UCoAs2 (P4/nmm): calculated and measured properties

### Net moment
| source | value | notes |
|---|---|---|
| measured | 0.45 μB | saturation moment per atom |
| MS-B86bl | 0.291 μB/atom | calculated |
| DFT-PBE | 0 μB/atom | calculated |
| hybrid DFT (HSE06) | 0.651 μB/atom | calculated |
| DFT-PBEsol | 0.48 μB/atom | calculated |
| DFT (LDA) | 0.402 μB/atom | calculated |
| DFT (r2SCAN) | 0.145 μB/atom | calculated |

### Volume
| source | value | notes |
|---|---|---|
| measured | 17.95 Å³/atom | diffraction |
| DFT-PBEsol | 16.86 Å³/atom | calculated |
| DFT-PBE | 17.7 Å³/atom | calculated |
| DFT (r2SCAN) | 18.12 Å³/atom | calculated |
| CHGNet 0.3.0 (machine-learned potential) | 17.64 Å³/atom | calculated |
| MACE-MPA-0 (machine-learned potential) | 17.85 Å³/atom | calculated |

### Lattice constant a
| source | value | notes |
|---|---|---|
| measured | 3.962 Å | diffraction |
| DFT-PBEsol | 3.913 Å | calculated |

### Lattice constant c
| source | value | notes |
|---|---|---|
| measured | 9.149 Å | diffraction |
| DFT-PBEsol | 8.809 Å | calculated |